Simulation summary

When intermetallic MoCo [P4/mmm] (-1% (001) biaxial strain) is calculated with DFT-LDA, the lowest optical phonon at the zone centre (negative if imaginary) is 186.4 cm⁻¹.
When cassiterite (SnO2) (-2.4% (100) biaxial strain) is calculated with r²SCAN+SOC, the volume is 12 Å³/atom. Experiment gives unstrained SnO2 (P42/mnm) a volume of 11.92 Å³/atom (diffraction).
When Hf3GeO8 [Pmmm] is calculated with r2SCAN meta-GGA, the lowest optical phonon at the zone centre (negative if imaginary) is 57.75 cm⁻¹, the mean electronic relative permittivity is 4.450 and the long-wavelength refractive index (mean over directions) is 2.110.
When the zirconium ruthenium nickel silicide ZrRuNiSi2 [I-4m2] is calculated with HSE06 hybrid DFT, the calculated band gap is 0.0 eV.
We ran vdW-DF3-opt1 on 3R graphite (C) (pressurized to 1 GPa) and found that its volume is 8 Å³/atom. As measured, C (R-3m) at ambient pressure has a volume of 8.74 Å³/atom (diffraction).
When rhombohedral LaFeO3 [R-3c] (pressurized to 2.5 GPa) is calculated with DFT-LDA, the magnetic moment is 0.6 μB/atom. When LaFeO3 (orthorhombic perovskite, Pnma) at ambient pressure is measured, the saturation moment per atom is 0.0088 μB (single crystal, in a saturating field, weak ferromagnetic moment of canted antiferromagnet, bulk).
We ran B3LYP on 1T-HfS2 [P-3m1] (pressurized to 6 GPa) and found that its calculated band gap is 1.8 eV. In the lab, HfS2 (P-3m1) at ambient pressure shows a band gap of 1.7 eV.
When the hafnium antimonide HfSb2 [I4/mcm] is calculated with vdW-DF-C09, the calculated band gap is 0.0 eV.
We ran DFT (PBEsol) on ordered Mg0.25Zn0.75S0.25Se0.75 [Pmm2] and found that its volume is 22 Å³/atom.
When intermetallic TiNbRu3Ga [Amm2] (+1.5% uniaxial deformation along [001]) is calculated with r2SCAN meta-GGA, the lattice constant a is 3.108 Å, the lattice constant b is 4.288 Å, the lattice constant c is 13.19 Å, the density is 9.706 g/cm³, the mean distance to the nearest neighbour is 2.638 Å and the shortest distance from Nb to its first shell of neighbours is 2.649 Å.
We ran DFT (PBEsol) on the titanium scandium oxide Ti6Sc2O [P-3m1] and found that its density of states within about 0.2 eV of the Fermi level is 1.043 states/eV per atom, its shear modulus (Hill average) is 54.20 GPa, its Young's modulus (Hill average) is 139.2 GPa, its elastic constant C11 is 174.0 GPa, its elastic constant C12 is 80.74 GPa and its elastic constant C13 is 64.32 GPa.
We ran r2SCAN meta-GGA on intermetallic CuAl2 [P21/m] and found that its volume is 14 Å³/atom. When CuAl2 (I4/mcm) is measured, the volume is 14.96 Å³/atom (diffraction).
We ran DFT (PBEsol) on intermetallic LaCu [Cmcm] (remark: without LO-TO splitting) and found that its highest zone-center phonon is 169 cm-1.
When K2AsBr5 [C2] is calculated with r2SCAN meta-GGA, the volume is 41 Å³/atom.
We ran GFN1-xTB (tight binding) on Pb4CdTe2Se3 [Cm] and found that its volume is 28 Å³/atom.
We ran PET-OMAD-S (machine-learned potential) on fluorite-type BaF2 (starting from the CaF2 prototype) (remark: without LO-TO splitting) and found that its highest zone-center phonon is 236 cm-1. In experiments on it, the highest zone-centre phonon is 240.9 cm⁻¹ (fluorite, single crystal, 300 K, Raman spectroscopy).
When scheelite-type CaMoO4 is calculated with evGW0@r²SCAN, the calculated band gap is 5.9 eV. In experiments on it, the band gap is 3.79 eV (tetragonal scheelite, powder, UV-vis diffuse reflectance).
When intermetallic HfZrZnIn [I4/mmm] (pressurized to 10 GPa) is calculated with r²SCAN+D3(BJ)-ATM, the volume is 18 Å³/atom.
We ran r2SCAN meta-GGA on ordered Sc0.25In0.5Al0.25N [R-3m] (remark: without LO-TO splitting) and found that its highest zone-center phonon is 661 cm-1.
When the barium silver vanadium sulfide BaAg2VS4 [I222] is calculated with HSE06 hybrid DFT, the volume is 24 Å³/atom.
When LiInSnTe3Se [P1] is calculated with PET-OMAD-S (machine-learned potential), the volume is 32 Å³/atom.
When ordered Sn0.625Si0.375 [Amm2] is calculated with DFT (PBEsol) (remark: without LO-TO splitting), the highest zone-center phonon is 386 cm-1.
We ran DFT (PBEsol) on intermetallic TiCu2 [Cmcm] and found that its lattice constant a is 7.857 Å, its lattice constant b is 4.510 Å, its lattice constant c is 4.348 Å, its density is 7.542 g/cm³ and its mean distance to the nearest neighbour is 2.552 Å.
When the magnesium gallium nitride Mg6Ga2N [Fm-3m] is calculated with DFT-LDA, the formation energy is -0.4 eV/atom.
We ran HSE06 hybrid DFT on the cesium silver fluoride Cs2AgF5 [P4/mmm] and found that its calculated band gap is 1.7 eV.
We ran r²SCAN+SOC on the hafnium vanadium carbide Hf2V2C3 [I4/mmm] and found that its formation energy is -0.6 eV/atom.
When ordered SrPdMnSi0.5Ge1.5 [C2] is calculated with DFT (PBEsol), the formation energy is -0.5 eV/atom.
We ran r2SCAN meta-GGA on the iron nitride FeN4 [P-1] (-3% (001) biaxial strain) and found that its density of states within about 0.2 eV of the Fermi level is 0.187 states/eV per atom, its largest spin moment on one atom is 0.000 μB, its energy relative to the unstrained cell is 28.73 meV/atom and its mean in-plane stress, positive in tension is -21.53 GPa.
We ran HSE06 hybrid DFT on the magnesium indium silicide Mg5InSi [P4/mmm] and found that its calculated band gap is 0.0 eV.
We ran PET-OMAD-S (machine-learned potential) on Ga2Al3P2Sb3 [R3m] and found that its formation energy is -0.2 eV/atom.
When CaAuO2 [C2/m] is calculated with WC, the electron effective mass is 0.37 m_e.
We ran r2SCAN meta-GGA on ordered BeSn0.5Si0.5As2 [I-4] and found that its volume is 21 Å³/atom.